Simulation summary

formula; space group; system; method; remark; result; measured
Mo1 O3; P4/nmm, #129; start: HSE06; G0W0@HSE06; -; "minimum direct G0W0 band gap (HSE06 starting point) 1.01 eV; difference between the lowest direct and fundamental band gaps (E_dir − E_g) from G₀W₀ on top of HSE06 0.00 eV"; Mo1 O3 (orthorhombic alpha-Mo1 O3, Pnma): smallest direct gap = 3.2 eV (nanostructure, diffuse reflectance spectroscopy)
Cu1 Fe1 Se2; Fmm2, #42; element: Fe; PBEsol+U+V; -; "mean Hubbard parameter U from linear-response calculations 6.09 eV; linear-response inter-site V averaged over the ligands 0.57 eV; d-projected weight at the valence-band maximum (VBM) within PBEsol+U+V 35 %"; -
H4 Ti1 V1; P4/mmm, #123; -; r2SCAN; -; average volume per atom 6.9 Å^3/atom; -
Li4 Pb1; R-3m, #166; -; r2SCAN; -; computed electronic band gap 0.00 eV; -
Br6 Ir1 Na1 Rb2; P-3m1, #164; -; HSE06; -; computed E_g^dir 3.18 eV; -
Cd2P2Se6; R-3; -; HSE06; -; computed electronic band gap 2.14 eV; band gap = 2.29 eV
KBF4; F-43m; -; PBE; -; ΔH_f -2.97 eV per atom; KBF4 (Pnma): formation enthalpy = -1881.5 kJ/mol (298 K)
Gd12Ru2Cu3Ag2; Imm2; -; r2SCAN; -; ΔH_f -0.15 eV per atom; -
Re2 Sc1 Ta1; Fm-3m, #225; -; r2SCAN; -; average volume per atom 16.4 Å^3/atom; -
Br2 I3 Ta1; P-1, #2; -; r2SCAN+rVV10; -; average volume per atom 36.1 Å^3/atom; -
NaC9; Cmmm; -; r2SCAN+rVV10; -; average volume per atom 10.6 Å^3/atom; -
K3 O2 Pd1; C2/m, #12; -; r2SCAN; the magnetic order is undecided; "maximum atomic magnetic moment μ_max 0.47 μ_B; μ_0M 0.00 T; energy gain of the FM state over the most stable alternative spin configuration -0.7 meV per magnetic atom"; -
La2Co3Si5; Ibam; no spin; r2SCAN; -; average volume per atom 16.0 Å^3/atom; -
H4 O7 P2; P1, #1; non-spin-polarized; r2SCAN+rVV10; -; average volume per atom 12.4 Å^3/atom; -
Li3 Si1; P63/mmc, #194; -; PBE; -; net magnetic moment μ 0.00 μ_B/atom; -
Al1 Ni6 Se2; I-4m2, #119; non-spin-polarized; PBE; -; average volume per atom 13.9 Å^3/atom; -